DFT results

NbMo (Pm-3m) by DFT-PBEsol (remark: without LO-TO splitting) => highest optical phonon frequency at Γ 257 cm^-1
FePd3 (P4/mmm) by DFT-PBEsol (remark: not the ground state; without LO-TO splitting) => highest optical phonon frequency at Γ 261 cm^-1
SrAl2SnO6 (No. 164) by MACE-MPA-0 (machine-learned potential) (remark: without LO-TO splitting) => highest optical phonon frequency at Γ 886 cm^-1
ordered AlAs0.5Sb0.5 (No. 160) by DFT-PBEsol (remark: without LO-TO splitting) => highest optical phonon frequency at Γ 355 cm^-1
ordered CdS0.5Te0.5 (No. 156) by DFT-PBEsol (remark: without LO-TO splitting) => highest optical phonon frequency at Γ 260 cm^-1
MoAsBr (R3m), at 0.5 GPa by r²SCAN+rVV10 (remark: without LO-TO splitting) => highest optical phonon frequency at Γ 316 cm^-1
Li2AuSn (No. 216) by DFT-PBEsol (remark: without LO-TO splitting) => highest optical phonon frequency at Γ 345 cm^-1
PtNiSi (P63/mmc) by PET-OMat-S (machine-learned potential) (remark: without LO-TO splitting) => highest optical phonon frequency at Γ 369 cm^-1
InGaSe2, sheet, -1% uniaxial strain along a shortest lattice vector by DFT-PBEsol (remark: without LO-TO splitting) => highest optical phonon frequency at Γ 269 cm^-1
HfNbCN (No. 123), biaxially strained by +1% in the (001) plane by DFT-PBEsol (remark: without LO-TO splitting) => highest optical phonon frequency at Γ 614 cm^-1
W4Ag (No. 139) by DFT-PBE (remark: without LO-TO splitting) => highest optical phonon frequency at Γ 211 cm^-1
ordered W0.375Mo0.625 (No. 5) by EAM (force field) (remark: without LO-TO splitting) => highest optical phonon frequency at Γ 278 cm^-1
hcp Co, biaxially strained by -0.8% in the (0001) plane by DFT-PBE (remark: without LO-TO splitting) => highest optical phonon frequency at Γ 234 cm^-1
NiCu2Al (No. 216) by EAM (force field) (remark: without LO-TO splitting) => highest optical phonon frequency at Γ 278 cm^-1
2H-WTe2 by r²SCAN+rVV10 (remark: without LO-TO splitting) => highest optical phonon frequency at Γ 247 cm^-1
MoSe2, isolated sheet, ε_biax = +0.5% in plane by RPBE (remark: without LO-TO splitting) => highest optical phonon frequency at Γ 328 cm^-1
B2NP (P3m1) by PET-OMat-S (machine-learned potential) (remark: without LO-TO splitting) => highest optical phonon frequency at Γ 960 cm^-1
MnRuCo2Pt2Ni2 (No. 123) by MACE-MPA-0 (machine-learned potential) (remark: without LO-TO splitting) => highest optical phonon frequency at Γ 250 cm^-1
hexagonal ZnSe by DFT (LDA) (remark: without LO-TO splitting) => highest optical phonon frequency at Γ 223 cm^-1; vs measured: ZnSe (zinc blende, F-43m): highest zone-centre phonon 205 cm⁻¹ (powder, 300 K, Raman scattering)
cubic CsPbBr3 (Pm-3m) by DFT-PBEsol (remark: without LO-TO splitting) => highest optical phonon frequency at Γ 103 cm^-1
TaNbP2 (Imm2), -1% biaxial strain in the (010) plane by DFT-r2SCAN (remark: without LO-TO splitting) => highest optical phonon frequency at Γ 406 cm^-1
ZrSnS2Se2, isolated sheet by DFT-PBE (remark: without LO-TO splitting) => highest optical phonon frequency at Γ 307 cm^-1
InP by PBEsol+D3(BJ) (remark: without LO-TO splitting) => highest optical phonon frequency at Γ 306 cm^-1; vs measured: highest zone-centre phonon 306.9 cm⁻¹ (zinc blende (B3), confocal micro-Raman)
LiAl (No. 227), with the lattice vectors of LiIn by DFT-r2SCAN (remark: without LO-TO splitting) => highest optical phonon frequency at Γ 276 cm^-1